| Crystal | Space group | System | Method | Remark | Volume [Å³/atom] | expt. |
|---|---|---|---|---|---|---|
| Co6N | P-31m, no. 162 | - | r2SCAN-L | - | 10.2 | - |
| NaMgBN2 | I-4m2, no. 119 | - | SevenNet-0 (machine-learned potential) | - | 15.2 | - |
| full-Heusler VRu2Si | - | at 7.5 gigapascals | LDA | not the ground state | 12.2 | - |
| Ag2Pb2Se3 | C2/m | - | r²SCAN | - | 27.0 | - |
| Y2SeS | R3m | - | GGA-PBEsol | - | 21.9 | - |
| MgPb3S4 | P3m1, no. 156 | - | r²SCAN | - | 31.2 | - |
| KCdSbBr6 | P312, no. 149 | - | r²SCAN | - | 35.9 | - |
| RbAgAsCl6 | C2, no. 5 | - | r²SCAN | - | 31.3 | - |
| NbNiCuIn | F-43m, no. 216 | - | LDA | - | 14.2 | - |
| RbHS | P21/m, no. 11 | - | WC | - | 25.4 | - |
| ordered In0.25Al0.75N | Pm, no. 6 | +1% biaxial strain parallel to (010) | GGA-PBEsol | - | 11.8 | - |
| CsAsH | P-1, no. 2 | - | GGA-PBEsol | doubtful: it relaxed to a cell whose proportions differ from the given one's by over 8% | 27.4 | - |
| Pd2Si3 | P63/mmc, no. 194 | - | HSE | - | 15.6 | - |
| PtPdAgIn | Pmmm, no. 47 | - | vdW-DF2 | - | 19.1 | - |
| Mn2FeSn | F-43m | - | GGA-PBEsol | doubtful | 13.0 | - |
| MgPb2HgTe4 | P2/m, no. 10 | - | GGA-PBEsol | - | 29.9 | - |
| ordered Al0.5Ga0.5P | P-4m2, no. 115 | SL with (m, n) = (2, 2) | PET-OMat-S+D3(BJ) (machine-learned potential) | - | 20.2 | - |
| Zn6SnO8 | Fm-3m, no. 225 | - | r²SCAN | - | 10.6 | - |
| HgTe | F-43m, no. 216 | - | HSE | - | 35.4 | volume 33.50 Å³/atom (diffraction) |
| ZrNbRu | I4mm, no. 107 | - | r²SCAN | - | 17.7 | - |
| Sc2ZrGa | P4/mmm | - | SG4 | - | 20.7 | - |
| C | Fd-3m, no. 227 | +2.4% strain applied along the [111] axis | r²SCAN | - | 5.8 | unstrained C (Fd-3m): volume 5.67 Å³/atom (313 K, diffraction) |
| Au3Ag2 | C2/m, no. 12 | at 4 gigapascals | HSE | - | 17.1 | - |
| ordered Zr0.5Ti0.5S2 | Imma, no. 74 | - | r²SCAN | - | 21.8 | - |